Crystal, Symmetry, System, Theory, Remark, Result, measured
CaSnN2, Pmmn, -, PET-OMat-S (machine-learned potential), -, formation energy -0.32 eV/atom, -
Mg2CuInSe4, I-4, at 6 GPa, DFT-HSE06, -, lattice constant a 5.704 Å; lattice constant c 11.47 Å; density 4.832 g/cm³; mean distance to the nearest neighbour 2.428 Å; mean distance from the In site to its 4 nearest neighbours 2.542 Å, -
PdCo6Au2In3, P3m1, -, MACE-MPA-0 (machine-learned potential), doubtful: it relaxed to a cell whose proportions differ from the given one's by over 8%, volume 16.0 Å³/atom, -
orthorhombic PdSn, -, -0.75% axial strain in the [100] direction, vdW-DF2, -, density of states within about 0.2 eV of the Fermi level 0.261 states/eV per atom, -
B4NP2As, P3m1, -, RPA@r2SCAN, -, formation energy -0.17 eV/atom, -
C2H2N2S, Pnma, -, rVV10, -, lowest optical phonon at the zone centre (negative if imaginary) 25.80 cm⁻¹, -
tantalum(IV) sulfide, R-3m, -, DFT (LDA), -, volume 18.5 Å³/atom, TaS2 (Fmm2): volume = 35.06 Å³/atom (diffraction)
V8Ga4BC3, R3m, -, DFT-r2SCAN, -, volume 11.9 Å³/atom, -
CrRu3Co2, Amm2, -, DFT-r2SCAN, -, density of states within about 0.2 eV of the Fermi level 1.026 states/eV per atom, -
SrTe3, P-42_1m, -, DFT-PBEsol, -, formation energy -0.81 eV/atom, -
CsGdO2, P63/mmc, +1.5% biaxial strain in the (0001) plane, MACE-MPA-0+D3(BJ) (machine-learned potential), -, "energy relative to the unstrained cell 4.980 meV/atom; mean in-plane stress, positive in tension 2.756 GPa", -
MgGa2SnO6, R3, -, HLE17, -, hole mass (harmonic mean over directions) 1.999 m_e, -
PbZnOTe, P6_3mc, -, TM, doubtful: the cell isn't fully relaxed, formation energy -0.76 eV/atom, -
HgGa4As4S, R3m, -2.4% biaxial strain in the (10-10) plane, DFT-HSE06, -, "theoretical smallest direct gap 1.283 eV; energy relative to the unstrained cell 13.13 meV/atom; mean in-plane stress, positive in tension -3.816 GPa", -
Ti3VS3Se5, P3m1, +1.5% uniaxial strain along [1-100], HSE06+D3(BJ), -, magnetic moment 0.09 μB/atom, -
FeGa6Ge2, P-62m, -, LDA (VWN), -, density of states within about 0.2 eV of the Fermi level 0.382 states/eV per atom, -